DFT results

| Formula | Space group | System | Theory | Remark | Calculated widest DOS gap near the Fermi level EF [eV] | Calculated E_LUMO − E_HOMO [eV] | experimental value |
|---|---|---|---|---|---|---|---|
| CsFO7P2Si | P21 | germanium incorporated on the phosphorus sublattice (site 2 of 2), 1 in 8 | r2SCAN+D3(BJ) | - | 5.401 | 0.410 | - |
| H4N2Sr | Fddd | - | DD-RSH-CAM | - | 5.678 | 5.678 | - |
| Al2Cs2O9P2 | P-1 | neutral oxygen monovacancy (site 4 of 5), 45-atom cell | MS0 | - | 4.823 | 4.823 | - |
| Rb2PtBr2I4 | I4/mmm | Cl substituting for Br, 1 in 8 | HSE | - | 1.226 | 1.226 | - |
| Ni2Mn3O8 | C2/m | Sb substituting for Ni, 1 in 8 | N12 | doubtful: the moment doesn't fit the electron count, so bands are partly filled on this k-mesh | 0.260 | 0.000 | - |
| As2BGa | P3m1 | neutral antisite boron on the arsenic sublattice (site 2 of 6), 48-atom cell | vdW-DF-cx | - | 0.266 | 0.000 | - |
| YInO3 | P63cm | - | HSEsol | - | 3.607 | 3.607 | band gap 3.8 eV (powder, diffuse reflectance edge) |
| GaAlNP | Pmc21 | - | HSE | - | 1.037 | 1.037 | - |